DFT results

hafnium nitride (P6_3/mmc)
functional: PW91
remark: doubtful: it includes the strain energy of another functional's geometry
formation energy from the elements: -1.92 eV/atom
lab value: HfN (Fm-3m): formation enthalpy -374 kJ/mol (298 K)

lanthanum hexaboride (Pm-3m)
functional: PET-OMAD-S (machine-learned potential)
formation energy from the elements: -0.39 eV/atom
lab value: formation enthalpy -400.4 kJ/mol (298 K, solution calorimetry in Pt)

rutile-type calcium bromide (P4_2/mnm)
functional: SCAN
remark: doubtful: it includes the strain energy of another functional's geometry
formation energy from the elements: -2.41 eV/atom
lab value: CaBr2 (Pnnm): formation enthalpy -682.8 kJ/mol

In7P5As2 (R3m)
functional: DFT (PBE)
formation energy from the elements: -0.23 eV/atom